First-principles data

Task: estimate the MACE-MPA-0 (a learned potential that was trained on PBE), at its own relaxed structure and not DFT's result for orthorhombic heptachromium tricarbide.
Answer: V/N 9.3 Å³ per atom
In experiments on it, the volume is 9.63 Å³/atom (diffraction).

Q: What does DFT (r2SCAN) give for Ag8SnSe6 (Pmn21) (remark: it relaxed far from the starting structure)?
A: The V/N is 23.2 Å³ per atom.
Experimentally, Ag8SnSe6 (Pmn21) has a volume of 22.80 Å³/atom (diffraction).

Q: What does PBE0 give for mohite (dicopper tin trisulfide)?
A: The V/N is 20.3 Å³ per atom.
Measurements on it find a volume of 20.06 Å³/atom (293 K, diffraction).

Q: What does DFT-PBEsol give for orthorhombic chromium diantimonide (Pnnm)?
A: The V/N is 21.9 Å³ per atom.
Measurements on it find a volume of 22.59 Å³/atom (diffraction).

Task: estimate the DFT-PBE result for orthorhombic MoPt (Pmma).
Answer: V/N 15.4 Å³ per atom

Task: estimate the r²SCAN0 result for orthorhombic nickel sulfate (Cmcm).
Answer: V/N 10.6 Å³ per atom
In the lab, it shows a volume of 10.68 Å³/atom (diffraction).

Q: What does rev-vdW-DF2 give for Heusler Rh2MnSn?
A: The V/N is 15.2 Å³ per atom.
Experimentally, Rh2MnSn (Fm-3m) has a volume of 15.20 Å³/atom (diffraction).

Q: What does B3LYP give for rutile titanium dioxide (P42/mnm)?
A: The V/N is 10.5 Å³ per atom.
Experimentally, TiO2 (P42/mnm) has a volume of 10.41 Å³/atom (diffraction).

Task: estimate the vdW-DF-cx result for tetragonal K2ZnSn2Se6 (P4/ncc).
Answer: V/N 29.4 Å³ per atom
When it is measured, the volume is 29.55 Å³/atom (293 K, diffraction).

Q: What does revPBE+D3 give for tetragonal Ba9SrTi10O30 (P4)?
A: The V/N is 12.8 Å³ per atom.

Task: estimate the BLYP result for ZnS2 (Pa-3).
Answer: V/N 19.4 Å³ per atom

Q: What does LAK give for C40 tantalum disilicide?
A: The V/N is 14.6 Å³ per atom.
As measured, TaSi2 (P6422) has a volume of 14.47 Å³/atom (diffraction).

Q: What does vdW-DF3-opt2 give for P-phase NaNbO3 (Pbcm)?
A: The V/N is 11.9 Å³ per atom.
In the lab, it shows a volume of 11.88 Å³/atom (diffraction).

Task: estimate the optB88-vdW result for Tl2O (R-3m).
Answer: V/N 23.9 Å³ per atom
In the lab, it shows a volume of 22.51 Å³/atom (diffraction).

Task: estimate the optB86b-vdW result for normal spinel magnesium aluminate.
Answer: V/N 9.6 Å³ per atom
In experiments on it, the volume is 9.42 Å³/atom (diffraction).

Q: What does HSEsol give for tetragonal lanthanum copper oxyselenide (P4/nmm)?
A: The V/N is 17.6 Å³ per atom.
Measurements on it find a volume of 18.19 Å³/atom (diffraction).

Q: What does DFT (LDA) give for zircon-type lutetium phosphate?
A: The V/N is 11.1 Å³ per atom.
Experimentally, it has a volume of 11.44 Å³/atom (298 K, diffraction).

Task: estimate the r²SCAN+D3 result for monoclinic NaCeP2Se6 (P21/c).
Answer: V/N 25.1 Å³ per atom
When NaCeP2Se6 (P21/c) is measured, the volume is 25.52 Å³/atom (293 K, diffraction).

Task: estimate the DFT-PBE result for L12 NbRh3.
Answer: V/N 14.7 Å³ per atom
In the lab, it shows a volume of 14.43 Å³/atom (diffraction).

Q: What does OFR2 give for Heusler Pd2TiSn (Fm-3m)?
A: The V/N is 16.3 Å³ per atom.

Q: What does r²SCAN+D3 give for h-yttrium manganite (P63cm)?
A: The V/N is 12.3 Å³ per atom.
In the lab, it shows a volume of 12.41 Å³/atom (293 K, diffraction).

Q: What does PBE+D3 give for covellite CuS (P63/mmc)?
A: The V/N is 16.5 Å³ per atom.
Measurements on it find a volume of 16.97 Å³/atom (diffraction).

Q: What does PET-OMat (a learned potential that was trained on PBE), at its own relaxed structure and not DFT's give for tetragonal HfAu (P4/nmm)?
A: The V/N is 19.6 Å³ per atom.

Task: estimate the MS2 result for hexagonal Lu5Ge3 (P63/mcm).
Answer: V/N 22.2 Å³ per atom